According to DD-RSH-CAM, O$_6$PbSr$_2$Ti (P2$_1$/c) has a theoretical widest gap near the Fermi level of 4.238 eV and a theoretical gap between filled and empty levels of 4.238 eV. According to DFT-HSE06, Ca on the La site in CuLaO$_3$ (Ama2) (1 in 8) (remark: doubtful) has a theoretical widest gap near the Fermi level of 1.863 eV. According to r2SCAN0, Sn7Si5 (Pm) has a theoretical widest gap near the Fermi level of 1.378 eV and a theoretical gap between filled and empty levels of 1.378 eV. According to DFT-HSE06, rhombohedral Rb<sub>2</sub>KAg<sub>3</sub>Sb<sub>2</sub> (rubidium potassium silver antimonide) (No. 166) has a theoretical widest gap near the Fermi level of 1.841 eV and a theoretical gap between filled and empty levels of 1.841 eV. According to r2SCAN+rVV10, a neutral missing Te atom (site 2 of 4) in Cd$_3$Hg$_3$S$_2$Te$_4$ (Pm) (24-atom cell) has a theoretical widest gap near the Fermi level of 0.260 eV and a theoretical gap between filled and empty levels of 0.260 eV. At the DD-r2SCANH level, Al4PAs3 (Pm) shows a theoretical widest gap near the Fermi level of 2.530 eV and a theoretical gap between filled and empty levels of 2.530 eV. According to DD-r2SCANH, a neutral missing Lu atom in ClLuO$_4$W (P$\bar{1}$) (42-atom cell) (remark: doubtful) has a theoretical widest gap near the Fermi level of 3.072 eV. At the AM05 level, W on the Ta site in gallium orthotantalate (GaTaO$_4$) (I4$_1$md) (1 in 8) shows a theoretical widest gap near the Fermi level of 1.777 eV and a theoretical gap between filled and empty levels of 0.124 eV. Experiment gives undoped GaTaO4 (P2/c) a band gap of 4.61 eV (powder, diffuse reflectance).